Crystal; Space group; System; Theory; Result; lab value
CaGa; Cmcm; Ga-site Sn, 8.33% Sn-doped; DFT-PBEsol; "lattice constant a 4.054 Å; lattice constant b 11.45 Å; lattice constant c 4.363 Å; mean distance from the doped site to its 2 nearest neighbours 2.793 Å; change in volume per atom 2.079 %"; -
GaAl5Sb6; P3m1; -; DFT-r2SCAN; "lattice constant a 4.367 Å; lattice constant c 21.39 Å"; -
CoNiSi4; R-3m; Si-site Ge (10-fold site), 1 out of 16; DFT-PBE; "lattice constant a 3.818 Å; lattice constant c 18.75 Å; mean distance from the doped site to its 10 nearest neighbours 2.572 Å; change in volume per atom 1.244 %"; -
LiGaTe2; R3m; Hg substituting for Li, 7.69% Hg; DFT-PBE; "lattice constant a 4.432 Å; lattice constant c 21.83 Å; mean distance from the doped site to its 4 nearest neighbours 2.882 Å; change in volume per atom 1.029 %"; -
CdCl2; C2/m; -; PBE+D3(BJ); "lattice constant a 6.682 Å; lattice constant b 3.857 Å; lattice constant c 6.234 Å"; -
LaAg2; Fd-3m; -; DFT-PBEsol; lattice constant a 8.088 Å; -
AuSb2; Pa-3; P substituting for Sb, 1 in 16; DFT-r2SCAN; "lattice constant a 6.688 Å; mean distance from the doped site to its 4 nearest neighbours 2.604 Å; change in volume per atom -1.902 %"; -
ordered Mg0.2Hg0.8Te; I-4m2; Te-site Sb (site 2 of 3), 20% Sb-doped; DFT-PBEsol; "lattice constant a 4.533 Å; lattice constant c 33.06 Å; mean distance from the doped site to its 4 nearest neighbours 2.773 Å; change in volume per atom -1.163 %"; -
ordered Cd0.25Zn0.75O; P3m1; Zn-site Li (site 2 of 3), 1 out of 12; DFT-PBE; "lattice constant a 3.337 Å; lattice constant c 10.97 Å; mean distance from the doped site to its 4 nearest neighbours 2.026 Å; change in volume per atom -1.300 %"; -
Ga4TeSe2S; R3m; S-site Bi, 1 out of 4; PBE+D3(BJ); "lattice constant a 3.875 Å; lattice constant c 47.34 Å; mean distance from the doped site to its 3 nearest neighbours 2.670 Å; change in volume per atom 2.277 %"; -
HfCoNiSi2; C2/m; Ga substituting for Si (next to 3 Co, 1 Ni and 1 Si), 1 in 12; DFT-r2SCAN; "lattice constant a 10.37 Å; lattice constant b 3.705 Å; lattice constant c 7.411 Å; mean distance from the doped site to its 5 nearest neighbours 2.319 Å; change in volume per atom 0.730 %"; -
BaSrHf2O6; P4/mmm; -; DFT-PBEsol; "lattice constant a 4.133 Å; lattice constant c 8.266 Å; density 7.971 g/cm³; mean distance to the nearest neighbour 2.229 Å; mean distance from Hf to its 6 nearest neighbours 2.067 Å"; -
hercynite (FeAl2O4); -; -; DFT-PBEsol; lattice constant a 8.124 Å; a = 8.132 Å (polycrystal, 295 K, powder XRD)
KLaTi2O6; Pmm2; -; DFT-PBEsol; "lattice constant a 3.886 Å; lattice constant b 7.803 Å; lattice constant c 3.889 Å"; -
Cd3HgTe4; Pm; -; DFT-PBEsol; "lattice constant a 7.530 Å; lattice constant b 4.597 Å; lattice constant c 7.937 Å"; -
Sn3Ge2SiN8; Imm2; Ge-site Ga, 1 out of 4; DFT-r2SCAN; "lattice constant a 6.045 Å; lattice constant b 6.130 Å; lattice constant c 8.574 Å; mean distance from the doped site to its 6 nearest neighbours 2.112 Å; change in volume per atom 0.389 %"; -
anatase TiO2; I41/amd; Ti-site Nb, 1 out of 10; DFT-PBEsol; "lattice constant a 3.801 Å; lattice constant c 9.544 Å; mean distance from the doped site to its 6 nearest neighbours 1.973 Å; change in volume per atom 1.260 %"; -
ordered Hf0.5Ti0.5C; R-3m; C-site P, 1 out of 14; DFT-r2SCAN; "lattice constant a 3.218 Å; lattice constant c 15.66 Å; mean distance from the doped site to its 6 nearest neighbours 2.409 Å; change in volume per atom 3.257 %"; -
Si5CGe4; I-4m2; Si-site Ga (site 3 of 3), 20% Ga-doped; DFT-PBE; "lattice constant a 3.733 Å; lattice constant c 27.95 Å; mean distance from the doped site to its 4 nearest neighbours 2.492 Å; change in volume per atom 1.574 %"; -
Al2AsBi; P3m1; -; DFT-PBE; "lattice constant a 4.281 Å; lattice constant c 7.073 Å"; -
ZnSiCl6; R-3; -; DFT-r2SCAN; "lattice constant a 5.946 Å; lattice constant c 16.06 Å"; -
InGaPAs; Pmm2; under -1% of biaxial strain in the (100) plane ({100} on the underlying tetragonal axes); DFT-PBE; "lattice constant a 4.097 Å; lattice constant b 4.135 Å; lattice constant c 5.821 Å"; -
GaAlAsSb; P3m1; Se substituting for Sb, under -2% of biaxial strain in the (0001) plane (on the ordered crystal's own axes), 1 in 9; DFT (LDA); "lattice constant a 4.034 Å; lattice constant c 6.879 Å; mean distance from the doped site to its 4 nearest neighbours 2.513 Å; change in volume per atom 0.014 %"; -
Na6MnTe4; P63mc; Sb substituting for Te (7-fold site), 6.25% Sb; DFT-PBEsol; "lattice constant a 10.02 Å; lattice constant c 7.476 Å; mean distance from the doped site to its nearest neighbour 2.594 Å; change in volume per atom -0.552 %"; -